First-principles data

We ran PBEsol on RuCoGa₂ (space group P4/mmm, no. 123) and found that its volume per atom is 12.5 Å^3/atom.

When LiCl (Fm-3m) is measured, the volume is 17.00 Å³/atom (diffraction). When rock-salt lithium chloride (space group Fm3̄m, no. 225) is calculated with r2SCAN, the volume per atom is 16.5 Å^3/atom.

Experiment gives Ni2Ga3 (P-3m1) a volume of 13.89 Å³/atom (diffraction). When Ni₂Ga₃ (space group P3̄m1, no. 164) is calculated with PBEsol, the volume per atom is 13.5 Å^3/atom.

When RuO2 (P42/mnm) at ambient pressure is measured, the volume is 10.45 Å³/atom (diffraction). We ran GFN1-xTB (tight binding) on ruthenium(IV) oxide (space group P4₂/mnm, no. 136) (at p = 3 GPa) and found that its volume per atom is 10.4 Å^3/atom.

When CaSn₂Ge₂ (space group P3̄m1, no. 164) is calculated with revPBE+D3(BJ), the volume per atom is 25.1 Å^3/atom.

When GeSi3 (space group P3m1) is calculated with PBE, the volume per atom is 21.1 Å^3/atom.

We ran PBE on niobium dicarbide (space group P6/mmm, no. 191) and found that its volume per atom is 9.0 Å^3/atom.

We ran PBEsol on Nb2WCN2 (space group P3m1) and found that its volume per atom is 10.6 Å^3/atom.

As measured, Ir (Fm-3m) has a volume of 14.15 Å³/atom (diffraction). When fcc Ir (space group Fm-3m) is calculated with rev-vdW-DF2, the volume per atom is 14.4 Å^3/atom.

We ran LDA on Ca₂MgC₃N₆ (space group C2/m, no. 12) and found that its volume per atom is 12.5 Å^3/atom.

Experiment gives BP (F-43m) a volume of 11.68 Å³/atom (diffraction). When zinc-blende BP (space group F-43m) is calculated with PBE, the volume per atom is 11.7 Å^3/atom.

When PtCuAl₂ (space group P4/mmm, no. 123) is calculated with PBEsol, the volume per atom is 13.7 Å^3/atom.